Simulation summary

compound; symmetry; method; remark; result; experimental value
AsBeFO₄Sr(0 1 0) surface; Cc; band alignment in G0W0 (on r2SCAN's bands); a learned potential puts a cut that couldn't be used 0.27 J/m² lower; "G0W0 ionization potential of the most stable surface 11.23 eV; EA (G0W0, most stable surface) 3.32 eV"; -
F₃Pd; P321; DFT-r2SCAN; -; E_form -1.41 eV/atom; F3Pd (R-3): formation enthalpy = -482 kJ/mol
LaS₅Se; P1; r2SCAN+rVV10; -; "crystal density 3.49 g/cm^3; energy above the convex hull of competing phases 208 meV atom⁻¹; E_coh per atom 3.92 eV/atom"; -
Au₇Pd(1 1 0) surface; Fm3̄m; r2SCAN+rVV10; -; electron work function 5.13 eV; -